tetragonal Cs₂AgSbI₆ (caesium silver antimony iodide) in P4/mmm | DFT (PBE) (remark: doubtful) | shear modulus (Hill average): 6.38 GPa | Young's modulus (Hill average): 16.53 GPa | elastic constant C11: 33.48 GPa | elastic constant C12: 12.38 GPa | elastic constant C13: 7.02 GPa | elastic constant C33: 14.57 GPa
cubic boron monophosphide | PET-OMat-S (machine-learned potential) | shear modulus (Hill average): 149.4 GPa | Young's modulus (Hill average): 337.1 GPa | elastic constant C11: 317.1 GPa | elastic constant C12: 68.16 GPa | elastic constant C44: 168.8 GPa | Poisson's ratio (Hill average): 0.128 [experimental value: shear modulus = 136 GPa, Young's modulus = 324 GPa, C11 = 315 GPa (cubic, single crystal, 298 K), C12 = 100 GPa (zincblende, 298 K, Brillouin scattering), C44 = 160 GPa (293 K), Poisson's ratio = 0.15 (polycrystal, derived from nanoindentation modulus and X-ray bulk modulus)]
monoclinic Hf₂ZrTi₃N₆ in Cm | MACE-MPA-0 (machine-learned potential) | shear modulus (Hill average): 130.9 GPa | Young's modulus (Hill average): 336.1 GPa | Poisson's ratio (Hill average): 0.284 | longitudinal speed of sound in a polycrystal: 7.108 km/s | transverse speed of sound in a polycrystal: 3.904 km/s | elastic Debye temperature: 584.5 K
orthorhombic PtCo₂Al₆ in Immm | PET-OMat-S (machine-learned potential) | shear modulus (Hill average): 35.14 GPa | Young's modulus (Hill average): 95.97 GPa
trigonal ScYAlN₃ in P3m1 | DFT (PBEsol) | shear modulus (Hill average): 122.7 GPa | Young's modulus (Hill average): 306.4 GPa | elastic constant C11: 371.9 GPa | elastic constant C12: 131.2 GPa | elastic constant C13: 97.88 GPa
hexagonal GdCrGe₃ in P6₃/mmc | PET-OMat-S (machine-learned potential) | shear modulus (Hill average): 44.56 GPa | Young's modulus (Hill average): 116.2 GPa | elastic constant C11: 178.2 GPa | elastic constant C12: 79.61 GPa | elastic constant C13: 63.20 GPa | elastic constant C33: 134.9 GPa
CdMnSe2 in Pm | PET-OMat-S (machine-learned potential) | shear modulus (Hill average): 12.76 GPa | Young's modulus (Hill average): 35.01 GPa | highest zone-centre vibration of the computed cell: 203.3 cm⁻¹ | Poisson's ratio (Hill average): 0.372 | longitudinal speed of sound in a polycrystal: 3.588 km/s | transverse speed of sound in a polycrystal: 1.619 km/s
orthorhombic GaAlPBi in Pmm2, on the lattice of GaAlPSb | DFT (PBEsol) | shear modulus (Hill average): 28.63 GPa | Young's modulus (Hill average): 75.69 GPa | Poisson's ratio (Hill average): 0.322 | longitudinal speed of sound in a polycrystal: 4.356 km/s | transverse speed of sound in a polycrystal: 2.233 km/s | elastic Debye temperature: 256.9 K
monoclinic Fe₇Ni in C2/m | PET-OMat-S (machine-learned potential) | shear modulus (Hill average): 74.88 GPa | Young's modulus (Hill average): 191.0 GPa | Poisson's ratio (Hill average): 0.276 | longitudinal speed of sound in a polycrystal: 5.455 km/s | transverse speed of sound in a polycrystal: 3.036 km/s | elastic Debye temperature: 446.1 K
Ta5Nb3C8 in R3m | PET-OMAD-S (machine-learned potential) | shear modulus (Hill average): 146.8 GPa | Young's modulus (Hill average): 377.3 GPa | elastic constant C11: 480.0 GPa | elastic constant C12: 177.9 GPa | elastic constant C13: 222.2 GPa | elastic constant C33: 430.1 GPa
monoclinic PbSi₂Ge₃ in Cm, on the lattice of SnSi2Ge3 | MACE-MPA-0 (machine-learned potential) | shear modulus (Hill average): 25.94 GPa | Young's modulus (Hill average): 69.06 GPa
trigonal In₂AlP₃ in P3m1 | DFT (PBE) | shear modulus (Hill average): 35.37 GPa | Young's modulus (Hill average): 90.09 GPa | elastic constant C11: 119.7 GPa | elastic constant C12: 42.64 GPa | elastic constant C13: 35.26 GPa
Ga2AlP3 in I-4m2 | GFN1-xTB (tight binding) | shear modulus (Hill average): 37.02 GPa | Young's modulus (Hill average): 94.32 GPa | elastic constant C11: 125.5 GPa | elastic constant C12: 31.07 GPa | elastic constant C13: 52.31 GPa | elastic constant C33: 103.3 GPa
tetragonal WNb₃ in P4/mmm | PET-OMat-S (machine-learned potential) | shear modulus (Hill average): 20.50 GPa | Young's modulus (Hill average): 59.44 GPa | elastic constant C11: 223.9 GPa | elastic constant C12: 204.4 GPa | elastic constant C13: 162.6 GPa | elastic constant C33: 265.8 GPa
trigonal PbCdSeTe in P3m1 | PET-OMat-S (machine-learned potential) | shear modulus (Hill average): 3.23 GPa | Young's modulus (Hill average): 9.36 GPa | elastic constant C11: 39.22 GPa | elastic constant C12: 26.92 GPa | elastic constant C13: 29.13 GPa | elastic constant C33: 37.05 GPa
trigonal Ge₃C in P3m1 | MACE-MPA-0 (machine-learned potential) | shear modulus (Hill average): 36.21 GPa | Young's modulus (Hill average): 94.64 GPa | elastic constant C11: 114.7 GPa | elastic constant C12: 52.68 GPa | elastic constant C13: 58.38 GPa | elastic constant C33: 186.4 GPa
trigonal TiSSe in P3m1, on the lattice of HfSSe | PBE+D3(BJ) | shear modulus (Hill average): 16.98 GPa | Young's modulus (Hill average): 36.60 GPa | elastic constant C11: 78.90 GPa | elastic constant C12: 8.57 GPa | elastic constant C13: -1.84 GPa | elastic constant C33: 12.22 GPa
cubic ordered Sc₀.₇₅Al₀.₂₅N in Pm3̄m | SevenNet-l3i5 (machine-learned potential) | shear modulus (Hill average): 134.9 GPa | Young's modulus (Hill average): 331.6 GPa | elastic constant C11: 354.1 GPa | elastic constant C12: 128.8 GPa | elastic constant C44: 152.2 GPa
trigonal ordered ZnS₀.₆₂₅Se₀.₃₇₅ in P3m1 | Stillinger-Weber (force field) | shear modulus (Hill average): 31.66 GPa | Young's modulus (Hill average): 84.48 GPa | elastic constant C11: 123.5 GPa | elastic constant C12: 63.56 GPa | elastic constant C13: 61.99 GPa | elastic constant C33: 143.1 GPa
GaAl3B2N6 in P3m1 | PET-MAD-S 1.6 (machine-learned potential) | shear modulus (Hill average): 117.5 GPa | Young's modulus (Hill average): 302.2 GPa | elastic constant C11: 368.2 GPa | elastic constant C12: 199.4 GPa | elastic constant C13: 94.69 GPa | elastic constant C33: 609.3 GPa
MgGeN2 in P3m1 | DFT (PBEsol) | shear modulus (Hill average): 71.72 GPa | Young's modulus (Hill average): 183.6 GPa | elastic constant C11: 251.1 GPa | elastic constant C12: 98.17 GPa | elastic constant C13: 68.22 GPa
orthorhombic TaW₃C₂N₂ in Pmm2 | MACE-MPA-0 (machine-learned potential) | shear modulus (Hill average): 132.6 GPa | Young's modulus (Hill average): 351.4 GPa
Na3Fe3PdO8 in R-3m | PET-OMat-S (machine-learned potential) (remark: not the ground state) | shear modulus (Hill average): 52.01 GPa | Young's modulus (Hill average): 131.6 GPa | elastic constant C11: 217.3 GPa | elastic constant C12: 68.06 GPa | elastic constant C13: 40.60 GPa | elastic constant C33: 137.0 GPa
monoclinic InAl₂AsP₂ in Cm | PET-OMAD-S (machine-learned potential) | shear modulus (Hill average): 34.96 GPa | Young's modulus (Hill average): 90.22 GPa | Poisson's ratio (Hill average): 0.290 | Vickers hardness (empirical estimate): 5.280 GPa | longitudinal speed of sound in a polycrystal: 5.640 km/s | transverse speed of sound in a polycrystal: 3.067 km/s
cubic Cs₂HgTe in Fm3̄m | DFT (r2SCAN) | shear modulus (Hill average): 6.79 GPa | Young's modulus (Hill average): 17.40 GPa | elastic constant C11: 18.25 GPa | elastic constant C12: 10.77 GPa | elastic constant C44: 10.11 GPa
ZrTi3Si4 in Pm | PET-OMAD-S (machine-learned potential) | shear modulus (Hill average): 94.29 GPa | Young's modulus (Hill average): 231.8 GPa | Poisson's ratio (Hill average): 0.229 | longitudinal speed of sound in a polycrystal: 7.537 km/s | transverse speed of sound in a polycrystal: 4.467 km/s | elastic Debye temperature: 594.0 K
orthorhombic W₂MoSi₆ in C222 | DFT (PBEsol) | shear modulus (Hill average): 158.9 GPa | Young's modulus (Hill average): 387.6 GPa | Poisson's ratio (Hill average): 0.220 | longitudinal speed of sound in a polycrystal: 7.095 km/s | transverse speed of sound in a polycrystal: 4.253 km/s | elastic Debye temperature: 591.6 K
NaCl-type tin monoarsenide | PET-MAD-S 1.6 (machine-learned potential) | shear modulus (Hill average): 36.10 GPa | Young's modulus (Hill average): 92.19 GPa | elastic constant C11: 138.9 GPa | elastic constant C12: 33.74 GPa | elastic constant C44: 27.95 GPa | Poisson's ratio (Hill average): 0.277
Ru2PtPdSi4 in Pm | MACE-MPA-0 (machine-learned potential) | shear modulus (Hill average): 82.29 GPa | Young's modulus (Hill average): 213.7 GPa
CsCl-type NiMn | PET-OMat-S (machine-learned potential) | shear modulus (Hill average): 49.12 GPa | Young's modulus (Hill average): 133.8 GPa | elastic constant C11: 184.2 GPa | elastic constant C12: 149.9 GPa | elastic constant C13: 151.7 GPa | elastic constant C33: 182.8 GPa
CuAu-ordered In₀.₅Ga₀.₅Sb | DFT-LDA (remark: doubtful: the run may have ended in a false, metastable or unconverged electronic or spin state) | shear modulus (Hill average): 24.33 GPa | Young's modulus (Hill average): 63.12 GPa | elastic constant C11: 84.04 GPa | elastic constant C12: 31.52 GPa | Poisson's ratio (Hill average): 0.297 | Vickers hardness (empirical estimate): 3.673 GPa
orthorhombic Fe₂Co₃Ni₃ in Pmmm | MEAM (force field) | shear modulus (Hill average): 91.38 GPa | Young's modulus (Hill average): 238.8 GPa | Poisson's ratio (Hill average): 0.307 | longitudinal speed of sound in a polycrystal: 6.181 km/s | transverse speed of sound in a polycrystal: 3.263 km/s | elastic Debye temperature: 484.9 K